Simulation summary

- PdPt3Y2Si2 (#156): GGA-PBEsol volume per atom 18 Å^3/atom
- Cd2Pb2S3Te (#6), under uniaxial strain of +3% in the [010] direction: LDA volume per atom 28 Å^3/atom
- GaAl3Pt4Ge4 (#215): PET-OMat-S (machine-learned potential) volume per atom 18 Å^3/atom
- MoVCu2Ge4 (P4mm): PET-OMAD-S (machine-learned potential) volume per atom 14 Å^3/atom
- Ba4SbBiO (#107): HSE06 volume per atom 37 Å^3/atom
- GaAgSeTe (#9), P = 1.5 GPa: HSE06 volume per atom 27 Å^3/atom
- TaHfVC3 (#164): r²SCAN volume per atom 11 Å^3/atom
- PtRh2W3 (#156): LDA volume per atom 15 Å^3/atom
- AlNbZr (#139): HSE12s volume per atom 19 Å^3/atom
- BaAgGe3 (I4mm): r²SCAN volume per atom 23 Å^3/atom
- Sc4Se5S (#43): PET-MAD-S 1.6 (machine-learned potential) volume per atom 24 Å^3/atom
- beta-molybdenum monoboride (#63), under biaxial strain of +1% in the (010) plane: OFR2 volume per atom 10 Å^3/atom [expt.: unstrained MoB (I41/amd): volume = 10.23 Å³/atom (diffraction)]
- NBrCl (#2), under biaxial strain of +2.4% in the (100) plane: HSE06+D3 volume per atom 31 Å^3/atom
- ZnMgSb2O7 (#5): r2SCAN-L volume per atom 14 Å^3/atom
- Zn2ZrSc (#38): BEEF-vdW volume per atom 19 Å^3/atom
- SiGeC2 (#40): GFN1-xTB (tight binding) volume per atom 15 Å^3/atom